NaGdSi2O6 (space group P-1) / PBE+U / calculated E$_{CBM}$ − E$_{VBM}$ over the mesh k-points only (may exceed the true E$_{g}$, taken as 0 if below 0.1 eV) 4.26 eV
Sc$_{3}$LiNa$_{2}$S$_{6}$ (space group P2/m), external pressure of 10 GPa / PBE / volume 17 Å3/atom
Zr$_{5}$Ge$_{3}$ (space group P6$_{3}$/mcm) / PBE / calculated bandgap 0.0 eV; vs experiment: band gap 0 eV (metallic, no gap)
Co$_{6}$FeMn (space group P4/mmm), -1.2% isotropic strain within the (100) plane / PBEsol / calculated bandgap 0.0 eV
Ni3Si (space group Pm-3m), +1% biaxial strain in the (001) plane / PBEsol / lowest optical-branch frequency at the BZ center (negative for an imaginary mode) 200.2 cm-1
ReWS$_{3}$Se (space group P3m1) / MACE-MPA-0 (machine-learned potential) (remark: doubtful: it includes the strain energy of another functional's geometry) / E$_{f}$ -0.5 eV/atom
AlGa$_{4}$AsSb$_{4}$ (space group Cm) / PBE / average of the 4 shortest interatomic distances from the As site 2.540 Å
TaFePb$_{2}$O$_{6}$ (space group Fm$\bar{3}$m), collinear AFM, moments changing sign from one (001) plane to the next / PBEsol / highest spin magnetic moment among all atomic sites 3.762 Bohr magnetons / energy difference E − E(FM start) -82.39 meV per Fe atom; vs experiment: TaFePb2O6 (alloy, R3m): ordered moment 3.08 μB (for Fe, 10 K, neutron powder diffraction)
Zn$_{3}$CdO$_{4}$ (space group Amm2), +4.5% isotropic strain within the (001) plane / SevenNet-l3i5+D3(BJ) (machine-learned potential) (remark: without LO-TO splitting) / highest Γ-point phonon frequency 518 cm-1
sphalerite-type CdTe, uniaxially strained by -0.8% along [001] / MACE-MPA-0 (machine-learned potential) / lowest optical-branch frequency at the BZ center (negative for an imaginary mode) 123.2 cm-1
Ga3PAs2 (space group P63mc) / r²SCAN / calculated bandgap 1.2 eV
infinite-layer CuSrO$_{2}$ / CHGNet 0.3.0 (machine-learned potential) / B$_{0}$ 105 GPa